Simulation summary

crystal	symmetry	case	method	result	expt.
YInP2	P3m1	-	HSE06	computed band gap Eg 1.3 eV	-
Cs5GeP3	P-62m	-	r²SCAN	mean atomic volume 45 Å³/atom	Cs5GeP3 (Pnma): volume = 37.21 Å³/atom (diffraction)
K2Mo5ReS6	Pm	-	r2SCAN+rVV10	total magnetic moment per atom 0.0 μB/atom	-
Rb2Tl2TiO4 (rubidium thallium titanium oxide)	P21/c	-	r2SCAN+rVV10	volumetric mass density 5.87 g/cm³; energy above the convex hull of competing phases 62 meV atom⁻¹; atomization energy per atom 4.47 eV per atom	-
TlCrGeS4	P2/m	-	r2SCANh	r²SCANh bandgap Eg 1.17 eV; difference between the direct and fundamental band gaps (r2SCANh) 0.45 eV	-
Tl2SrTe2 (thallium strontium telluride)	P-3m1	-	r²SCAN	mean atomic volume 39 Å³/atom	-
BeAlB (beryllium aluminum boride)	F-43m	-	PBEsol, quasi-harmonic to first order	αL (directional mean, 300 K, PBEsol) 8.9 10⁻⁶/K; average linear thermal expansion coefficient from 300 to 1000 K calculated with PBEsol 11.7 10⁻⁶/K; GGA-PBEsol mean Grüneisen coefficient at 300 K 1.34	-
Dy3BiGe3S12	R3c	temperature: 300	r²SCAN	largest eigenvalue of κ_lat (r2SCAN, phonon BTE, T = 300 K) 0.58 W m⁻¹ K⁻¹; direction-averaged phonon thermal conductivity of the isotopically pure crystal at 300 K from the Boltzmann transport equation with r2SCAN 0.43 W m⁻¹ K⁻¹; four-phonon contribution to the total scattering rate of heat-carrying phonons at 300 K (BTE, r2SCAN) 12 %; phonon mean free path at which the normalized cumulative κL reaches 0.5 (BTE with r2SCAN, T = 300 K) 2.6 nm	-
VReO6 (vanadium rhenium oxide)	P1	-	r²SCAN	volumetric mass density 5.31 g/cm³; atomization energy per atom 5.64 eV per atom	-
NbTc2Ge (niobium technetium germanide)	Fm-3m	-	r²SCAN	total magnetic moment per atom 0.0 μB/atom	-
PbLa2S4 (lead lanthanum sulfide)	I-42d	-	r2SCAN+rVV10	total magnetic moment per atom 0.0 μB/atom	-
LiMgPd2	P4/mmm	-	PBEsol	resistivity ρ at 300 K 3 μΩ cm	-
K2ZrTe3	Cmc21	-	r2SCAN+rVV10, at 0 K, by one route	spontaneous polarization 5.6 μC/cm²	-
silicon dichloride (SiCl2)	Pnma	-	the Bethe-Salpeter equation (on r2SCAN's bands)	BSE binding energy of the lowest singlet exciton 1.105 eV; energy of the first bright exciton relative to the lowest singlet exciton 1 meV; first bright exciton's total oscillator strength 1.61 per nm³; oscillator strength f of the lowest-energy bright exciton, maximized over light polarization 4.8 per nm³; exciton singlet–triplet splitting 230.0 meV	-
LiSbSe2	Fdd2	-	HSE06	mean atomic volume 24 Å³/atom	-
lithium calcium silicate (Li2CaSiO4)	Cm	-	PBEsol, for one domain at 0 K	absolute value of the piezoelectric charge constant d33 along the c axis 3.2 pC/N	-
Li3Be4Si4 (lithium beryllium silicide)	I4/mmm	element: Li	PBEsol, harmonic	minimum PBEsol ω_opt at Γ (< 0 if imaginary) 117 cm-1; ω_max(Γ) (PBEsol, no NAC) 532 cm-1; lowest cell-doubling zone-boundary phonon frequency from PBEsol (imaginary frequencies given as negative) 61 cm-1; GGA-PBEsol frequency of the leading phonon instability (negative, 0 if absent) 0 cm-1; ω_max (PBEsol phonons) 561 cm-1; mean vibrational frequency calculated with the PBEsol functional 321 cm-1	-
Mg2B2O5	P-1	-	r²SCAN	ε_elec from r2SCAN 2.69	-
InGeTe3	R-3	temperature: 300	r2SCAN+rVV10	lattice thermal conductivity along the most conductive direction at 300 K (dispersion-corrected r2SCAN) 2.3 W m⁻¹ K⁻¹; direction-averaged phonon thermal conductivity of the isotopically pure crystal at 300 K from the Boltzmann transport equation with r2SCAN 1.78 W m⁻¹ K⁻¹; four-phonon contribution to the total scattering rate of heat-carrying phonons at 300 K (BTE, r2SCAN) 6 %; phonon mean free path at which the normalized cumulative κL reaches 0.5 (BTE with r2SCAN, T = 300 K) 37.7 nm	-
titanium monosilicide (TiSi)	Cmcm	-	isotropic Eliashberg theory in PBEsol	superconducting transition temperature from isotropic Eliashberg theory 0.0 K	-
NbWO3Cl4	Cm	-	r2SCAN+rVV10, from the Fermi surface	average plasma frequency ωp 0.71 eV	-
Ba2La2N3Br	R-3m	-	HSE06	computed band gap Eg 1.4 eV	-
CH3Cl	Cmc21	-	HSE06	computed band gap Eg 7.2 eV	-
intermetallic Na2Sr2Hg	P4/mmm	-	PBEsol	heat of formation -0.2 eV per atom	-
Ti3ZnB4 (titanium zinc boride)	P-6m2	-	r²SCAN	total magnetic moment per atom 0.0 μB/atom	-
intermetallic SrPd3In2	P6mm	-	PBEsol	intrinsic (phonon-limited) resistivity along the easy transport direction at 300 K 3.51 μΩ cm; ρ_max/ρ_min over crystal directions 7.66; resistivity due to phonon scattering at 77 K, calculated with Ziman's formula 1.68 μΩ cm; phonon-limited temperature coefficient of resistivity α (300 K) 0.35 % per K; Drude relaxation time at 300 K 26.6 fs; plasma frequency (PBEsol) 4.69 eV	-
KPtTl	P21/m	no spin	r²SCAN	mean atomic volume 30 Å³/atom	-
LaBiNb2O8	C2	-	PBEsol	static relative permittivity 39	-
NaGeP	P63mc	-	r²SCAN	largest principal effective mass of holes 4.06 m_0; splitting between the top two valence bands at the VBM 1.15 eV; valence-band complexity factor 17.4	-
intermetallic AgAu5	P4/mmm	-	r²SCAN	mean atomic volume 17 Å³/atom	-
hexalithium uranate (Li6UO6)	R-3m	-	r²SCAN	mean atomic volume 11 Å³/atom	volume = 11.35 Å³/atom (diffraction)
HfTaB2P	P3m1	-	r²SCAN	spin polarization P of the electric current (P < 0 for minority spin) 0.0 %	-